| compound | space group | system | theory | remark | result | experiment |
|---|---|---|---|---|---|---|
| MgZnO2 | Pmc21 | - | HSE06@PBE | - | calculated VBM–CBM gap 3.73 eV | MgZnO2 (alloy, P63mc): band gap = 4.5 eV (film) |
| ZnSc2O4 | Fd-3m | - | DFT (PBEsol) | - | frequency of the lowest Γ-point optical mode (negative values denote imaginary frequencies) 109.0 cm-1; average ε∞ 4.553; long-wavelength index of refraction (isotropic average) 2.134; linear birefringence (e-ray index minus o-ray index) 0.000 | - |
| W₂N | P-31m, No. 162 | -2% biaxial strain parallel to (0001) | DFT (PBE) | - | volume 12.4 Å^3/atom | - |
| Ti₂HfBa₃O₉ | Pmm2, No. 25 | -1.6% [010] uniaxial strain | DFT (r2SCAN) | - | volume 13.4 Å^3/atom | - |
| AgPtLa₂Ge₂ | P-6m2, No. 187 | - | PET-OMAD-S (machine-learned potential) | without LO-TO splitting | highest Γ-point phonon frequency 198 cm-1 | - |
| PdTiZr₂Si₄ | Pm, No. 6 | +4.5% [001] uniaxial strain, lateral dimensions fixed | DFT (PBEsol) | - | calculated VBM–CBM gap 0.00 eV | - |
| SrAu2ZrSe4 | Imm2 | - | PET-OMAD-S (machine-learned potential) | without LO-TO splitting | highest Γ-point phonon frequency 246 cm-1 | - |
| ordered CuCl₀.₇₅Br₀.₂₅ | P3m1, No. 156 | -1.2% [1-100] uniaxial strain | GFN1-xTB (tight binding) | - | volume 21.7 Å^3/atom | - |
| Zr₂GeSiO₈ | P-4m2, No. 115 | +3% biaxial strain parallel to (100) | DFT-LDA | - | volume 24.6 Å^3/atom | - |
| TiHfLaLiO₆ | F-43m, No. 216 | P = 5 GPa | DFT (PBE) | - | calculated smallest valence-to-conduction band gap at the same k-point 2.475 eV | - |
| SnIn₂Cu₃Au₃ | P3m1, No. 156 | lattice parameters set to Au₃Ag₃In₂Sn values | vdW-DF-cx | - | average DOS within approximately ±0.2 eV of the Fermi level 0.444 states/eV per atom | - |
| HfPtSe2Te2 | P3m1 | - | r2SCAN+rVV10 | - | lattice parameter a 3.860 Å; lattice constant c 12.19 Å; density ρ 8.309 g/cm^3; mean nearest-neighbour (NN) spacing 2.666 Å | - |